formula & space group & case & theory & remark & result & experiment \\
\hline
AlPdZr & P6$_{3}$/mmc & - & DFT (PBEsol) & - & density of states within about 0.2 eV of the Fermi energy 0.472 states/eV per atom; free-carrier plasma energy averaged over all directions 4.482 eV; ab-plane unscreened plasma frequency 3.907 eV; Drude ħω_p (c-axis component) 5.452 eV; orientation-averaged ρλ product 13.92 10⁻¹⁶ Ω m²; ab-plane ρ × λ 17.67 10⁻¹⁶ Ω m² & - \\
Tl2MnCl5Br & I4mm & - & DFT (PBEsol) & - & elastic stiffness c33 28.55 GPa; elastic stiffness c44 11.25 GPa; maximum atom-resolved spin moment 2.746 μ_B; VRH Poisson's ratio 0.305; longitudinal wave velocity of the polycrystalline aggregate 2.461 km s⁻¹; transverse acoustic velocity v$_{T}$ in polycrystalline form 1.304 km s⁻¹ & - \\
Sc3Se2Te2 & C2/m & - & DFT (PBEsol) & - & lowest zone-centre optic mode frequency (negative when imaginary) 72.03 cm-1 & - \\
CoV$_{2}$ & I4/mcm & - & DFT (PBEsol) & - & average volume per atom 12 Å3/atom & - \\
TaVP$_{2}$ & P$\bar{3}$m1 & - & PET-OMat-S (machine-learned potential) & - & compression modulus 164 GPa & - \\
Ga$_{3}$Sr$_{2}$Ge & Pmm2 & at the lattice parameters of Sr$_{2}$Al$_{3}$Ge & r2SCAN+D3(BJ) & - & computed VBM–CBM gap 0.0 eV & - \\
Mo$_{2}$ZrC$_{2}$ & Immm & - & hybrid DFT (HSE06) & - & density of states within about 0.2 eV of the Fermi energy 0.428 states/eV per atom & - \\
GaTlFr$_{2}$Cl$_{6}$ & Fm$\bar{3}$m & - & DFT (PBEsol) & - & electron band mass 0.36 m0 & - \\
In$_{2}$S$_{3}$ & C2/m & at the lattice parameters of Sc$_{2}$S$_{3}$ & RS-DDH & - & computed VBM–CBM gap 1.8 eV & unstrained In2S3 (beta, tetragonal, I41/amd): band gap 2.0 eV (single crystal, optical absorption) \\
GaPd$_{3}$Mg$_{2}$ & P$\bar{3}$m1 & - & DFT (LDA) & - & density of states within about 0.2 eV of the Fermi energy 0.376 states/eV per atom & - \\
LaYPtPd & F-43m & - & DFT (PBEsol) & - & computed VBM–CBM gap 0.0 eV & - \\
SrYAg2 & P4/mmm & - & optB88-vdW & - & mean Fermi velocity ⟨v$_{F}$⟩ 4.472 10⁵ m/s; free-carrier plasma energy averaged over all directions 4.672 eV; ab-plane unscreened plasma frequency 4.870 eV; Drude ħω_p (c-axis component) 4.247 eV; orientation-averaged ρλ product 11.93 10⁻¹⁶ Ω m²; ab-plane ρ × λ 11.21 10⁻¹⁶ Ω m² & - \\
TiMnCu$_{2}$S$_{2}$Se$_{2}$ & Fmm2 & - & DFT (r2SCAN) & not the ground state & net spin moment 0.6 Bohr magnetons per atom & - \\
Ni$_{2}$PtSi$_{4}$ & R$\bar{3}$m & at a pressure of 3 GPa & HSEsol & - & density of states within about 0.2 eV of the Fermi energy 0.204 states/eV per atom & - \\
CuTi$_{2}$Ge & P4/mmm & +0.5% equibiaxial strain in (001) & optB88-vdW & - & average volume per atom 15 Å3/atom & - \\
Fe$_{2}$InCu$_{3}$S$_{6}$ & C2 & - & PET-OMat-S (machine-learned potential) & not the ground state & average volume per atom 19 Å3/atom & - \\
LaEuPo2 & P4/mmm & +2.25% shear strain between [001] and [100] & PBEsol+U & - & density of states within about 0.2 eV of the Fermi energy 0.443 states/eV per atom; mean Fermi velocity ⟨v$_{F}$⟩ 6.105 10⁵ m/s; spin polarisation in the vicinity of the Fermi level 5.88 %; maximum atom-resolved spin moment 6.752 μ_B; ΔE vs. the undeformed cell 0.652 meV/atom; τ$_{shear}$ 0.268 GPa & - \\
In4Al2AsPSb4 & C2 & at 1 GPa & hybrid DFT (HSE06) & without LO-TO splitting & highest-frequency Γ mode without LO–TO splitting 353 cm-1 & - \\
Bi$_{3}$Mg$_{4}$Rb & P4/mmm & - & DFT (PBEsol) & - & elastic stiffness c13 10.61 GPa; elastic stiffness c33 32.35 GPa; elastic stiffness c44 5.16 GPa; VRH Poisson's ratio 0.293; longitudinal wave velocity of the polycrystalline aggregate 2.621 km s⁻¹; transverse acoustic velocity v$_{T}$ in polycrystalline form 1.417 km s⁻¹ & - \\
CS$_{2}$ & R$\bar{3}$c & at a pressure of 4 GPa & r2SCAN+D3(BJ) & without LO-TO splitting & highest-frequency Γ mode without LO–TO splitting 1600 cm-1 & CS2 (Cmce) at ambient pressure: highest zone-centre phonon 1530 cm⁻¹ (ATR infrared) \\
MoAs & P-6m2 & -1% uniaxial strain along [0001] & DFT (r2SCAN) & - & ab-plane ρ × λ 14.18 10⁻¹⁶ Ω m²; ρλ figure of merit for c-axis transport 10.52 10⁻¹⁶ Ω m²; ΔE vs. the undeformed cell 1.620 meV/atom; uniaxial stress (tension positive) -3.245 GPa & - \\
Zn$_{2}$Hf & P$\bar{3}$m1 & - & optB86b-vdW & - & density of states within about 0.2 eV of the Fermi energy 0.379 states/eV per atom & - \\
SnIn & P4/mmm & - & DFT (r2SCAN) & - & average volume per atom 27 Å3/atom & - \\
TiSi3C4 & R3m & - & r2SCAN+rVV10 & - & computed direct gap E$_{g}$,dir 1.787 eV & - \\